Calculated properties

With DFT-PBE, we obtain for Hg3Zn2Se2Te3 (space group R3m, #160) an a-axis length of 4.452 Å, a length of lattice vector c of 54.80 Å, a D_calc of 6.743 g/cm3, an average nearest-neighbor distance of 2.672 Å and a shortest interatomic distance of 2.484 Å.

With DFT-PBE, we obtain for neutral interstitial C (C_i) in rutile RuO2 (24-atom cell) a largest displacement of a host atom of 0.422 Å.

Calculations on the Pb3CdS4 (11-20) surface (space group R-3m, #166) (8.3 Å film) with DFT-PBE yield an average nearest-neighbor distance of 2.677 Å, a height difference between the highest and lowest nuclei in the film of 6.694 Å and a shortest interatomic distance of 2.535 Å.

With mBJ, we obtain for LaAlTa2O8 (space group Cm) (remark: doubtful) a CBM effective mass of 1.54 m_0.

Calculations on the TaP4 (101) surface (space group P4/mmm, #123) (8.1 Å film) with DFT-PBEsol yield an average nearest-neighbor distance of 2.247 Å, a height difference between the highest and lowest nuclei in the film of 6.361 Å and a shortest interatomic distance of 2.122 Å.

Calculations on a nanosheet of GeCrTe3 (space group R-3, #148) (1 layer) with DFT (LDA) yield an electron affinity χ of 4.86 eV.

Calculations on Cl replacing Te (Cl_Te) in PtSTe (space group P-3m1, #164) (1 in 8) with r²SCAN+D3(BJ)-ATM yield a N(E) within ~0.4 eV of EF of 0.291 states/eV per atom.

With WC, we obtain for the Ga2AlAsSb2 (100) surface (space group Imm2, #44) (8.6 Å film) an electron affinity χ of 4.09 eV.

With MACE-MPA-0 (machine-learned potential), we obtain for ScInTa2O8 (space group Cm) a Γ-point frequency of the computational cell's topmost phonon branch of 937.9 1/cm.

With DFT-PBE, we obtain for the (110) surface of TaNbRu2 (space group P4/mmm) (8.7 Å film) a N(E) within ~0.2 eV of EF of 1.043 states/eV per atom.

With HSEsol, we obtain for the rock-salt ZnO (001) surface (space group Fm-3m, #225) (6.4 Å film) a calculated band gap of 2.33 eV. Measurements on bulk ZnO (phase not stated) find a band gap of 3.2 eV (probably optical gap).

With PBE+D4, we obtain for a neutral Ca vacancy (V_Ca) (6-fold site) in Ca3BN3 (space group P4/mmm, #123) (28-atom cell) a largest local magnetic moment (spin contribution) of 0.543 μB.

Calculations on a neutral Ga vacancy (V_Ga) (site 1 of 2) in GaAl2N3 (space group Cm, #8) (36-atom cell, from the pure elements) with MACE-MPA-0+D3(BJ) (machine-learned potential) yield a formation energy of 6.81 eV.

Calculations on Sc4AlInN6 (space group C2/m) with PET-OMat-S (machine-learned potential) yield a compression modulus of 193 GPa.

With DFT (LDA), we obtain for the ScAlO3 (001) surface (space group C2/m, #12) (12.8 Å film) an electron affinity χ of 2.76 eV.

With WC, we obtain for a neutral Si vacancy (V_Si) (site 1 of 2) in Si3GeO8 (space group C2, #5) (24-atom cell) a total magnetization of the cell of 4 μB and a largest local magnetic moment (spin contribution) of 0.918 μB.

Calculations on the WMo (100) surface (space group Cmmm, #65) (9.4 Å film) with WC yield a N(E) within ~0.2 eV of EF of 0.970 states/eV per atom.

Calculations on C substituting for B in YB6 (space group Pm-3m) (16.7% C) with DFT-r2SCAN yield a N(E) within ~0.4 eV of EF of 0.227 states/eV per atom.

With SevenNet-l3i5 (machine-learned potential), we obtain for a neutral Ge-on-Te antisite defect (Ge_Te) in Ge4SSe2Te (space group Pm, #6) (32-atom cell, from the pure elements) (remark: doubtful: it includes the strain energy of another functional's geometry) a formation energy of 1.03 eV.

Calculations on the InGaN2 (110) surface (space group I-42d, #122) (3.4 Å film) with DFT-PBE yield a calculated band gap of 1.41 eV. Measurements on In0.5Ga0.5N (alloy, wurtzite, P63mc) find a band gap of 1.75 eV (film, 295 K, optical absorption).

Calculations on a neutral Ge vacancy (V_Ge) (site 5 of 6) in Ge3Si (space group P3m1, #156) (32-atom cell, Ge-rich) with DFT-PBEsol (remark: doubtful) yield a formation energy of 2.26 eV.

Calculations on the (110) surface of In3Sn2 (space group C2/m) (13.8 Å film) with DFT-PBE yield a N(E) within ~0.2 eV of EF of 0.479 states/eV per atom.

With PBE+D3, we obtain for InGa2Al3Sb6 (space group C2, #5) a CBM effective mass of 0.03 m_0.

Calculations on the TiGeSi (001) surface (space group C2/c, #15) (6.5 Å film) with WC yield a work function φ of 4.02 eV.

Calculations on TiNbGe2Si2 (space group C2, #5) with DFT-PBE (remark: doubtful: it includes the strain energy of another functional's geometry) yield a formation energy per atom of -0.43 eV per atom.

Calculations on a nanosheet of Sb2Te2S with DFT-r2SCAN yield an electron affinity χ of 4.16 eV.

Calculations on In3Ga3As2Sb4 (space group Cm) with DFT-PBE yield an a-axis length of 14.64 Å, a b of 4.436 Å, a length of lattice vector c of 12.59 Å, a D_calc of 5.336 g/cm3, an average nearest-neighbor distance of 2.642 Å and a conventional unit cell angle β of 115.0 °.

Calculations on the Si (111) surface (18.8 Å film, hydrogen-capped) with revPBE yield an ionization potential (IP) of 4.69 eV.

With DFT (LDA), we obtain for the Pd (001) surface (5.9 Å film) a N(E) within ~0.2 eV of EF of 2.296 states/eV per atom.

Calculations on a neutral Si vacancy (V_Si) (site 3 of 3) in Nb3WSi8 (space group Immm, #71) (36-atom cell) with DFT-r2SCAN yield a N(E) within ~0.4 eV of EF of 0.340 states/eV per atom.

Calculations on a nanosheet of PtSSe (space group P-3m1, #164) (1 layer) with revPBE (remark: doubtful) yield an electron affinity χ of 4.69 eV.

Calculations on the (001) surface of orthorhombic BaCl2 (space group Pnma) (9.4 Å film) with PBEsol+D3 yield an ionization potential (IP) of 7.02 eV.